Si-I
functional: GGA-PBE
atomic volume: 20 A^3/atom
experiment: volume 20.02 Å³/atom (diffraction)

H2Li2Pd (#69)
functional: PET-MAD-S 1.6 (machine-learned potential)
atomic volume: 10 A^3/atom

wurtzite CdS
functional: PET-OMat-S+D3(BJ) (machine-learned potential)
atomic volume: 25 A^3/atom
experiment: volume 25.12 Å³/atom (diffraction)

monoclinic O2Zr
functional: rigid-ion Morse (force field)
atomic volume: 12 A^3/atom
experiment: volume 11.88 Å³/atom (diffraction)

O4TiW (#119)
functional: LDA
atomic volume: 11 A^3/atom

BiGe2SbTe5 (#8)
functional: GGA-PBE
atomic volume: 33 A^3/atom

fluorite-type Cl2Sr (#225)
functional: GGA-PBEsol
atomic volume: 27 A^3/atom
experiment: volume 28.30 Å³/atom (diffraction)

Cd6SSe3Te2 (#8)
functional: Stillinger-Weber (force field)
atomic volume: 29 A^3/atom

Th2SiGeO8 (I-4m2)
functional: r²SCAN
atomic volume: 14 A^3/atom

rhombohedral perovskite AlLaO3
functional: GGA-PBEsol
atomic volume: 11 A^3/atom
experiment: volume 10.85 Å³/atom (diffraction)

Al2AsSb (P3m1)
functional: GGA-PBE
atomic volume: 27 A^3/atom

La2TaAsO8 (Cm)
functional: GGA-PBEsol
atomic volume: 13 A^3/atom

Al3Ga3As4Sb2 (Cm)
functional: SevenNet-0 (machine-learned potential)
atomic volume: 26 A^3/atom

AgIn (C2/m)
functional: GGA-PBE
atomic volume: 22 A^3/atom

MgO (#225)
functional: r²SCAN
atomic volume: 9 A^3/atom
experiment: volume 9.34 Å³/atom (296 K, diffraction)

AlIn3Mg2S8 (#166)
functional: GGA-PBE
atomic volume: 22 A^3/atom

CGe2Si4Sn (#156)
functional: PET-MAD-S 1.6 (machine-learned potential)
atomic volume: 20 A^3/atom

CGe4Si5 (#160)
functional: MACE-MPA-0 (machine-learned potential)
atomic volume: 20 A^3/atom

In4P2AsSb (Pm)
functional: GGA-PBEsol
atomic volume: 28 A^3/atom

HfO8SiSn2 (#47)
functional: GGA-PBEsol
atomic volume: 11 A^3/atom

B2NbO8Ta (#119)
functional: MACE-MPA-0 (machine-learned potential)
atomic volume: 9 A^3/atom

CoCu2 (#139)
functional: PET-OMat-S (machine-learned potential)
atomic volume: 12 A^3/atom

MnFeNi (P3m1)
functional: GGA-PBEsol
atomic volume: 10 A^3/atom

Nb2S5 (#59)
functional: rVV10
atomic volume: 28 A^3/atom

CoNi3Si4 (#6)
functional: r²SCAN
atomic volume: 12 A^3/atom

Ge2S2Sb2Se2Te (#8)
functional: SevenNet-0 (machine-learned potential)
atomic volume: 28 A^3/atom

PbPdRuZn (#99)
functional: GGA-PBEsol
atomic volume: 16 A^3/atom

alpha-Fe
functional: GGA-PBEsol
atomic volume: 11 A^3/atom
experiment: volume 11.78 Å³/atom (diffraction)

BaCa5 (C2/m)
functional: MACE-MPA-0 (machine-learned potential)
atomic volume: 45 A^3/atom

O3ZnZr (#12)
functional: GGA-PBE
atomic volume: 14 A^3/atom

Ca3OSi (#221)
functional: LDA
atomic volume: 20 A^3/atom
experiment: Ca3OSi (Pnma): volume 20.98 Å³/atom (diffraction)

ordered Hf0.5Zr0.5N (#187)
functional: PET-OMAD-S (machine-learned potential)
atomic volume: 12 A^3/atom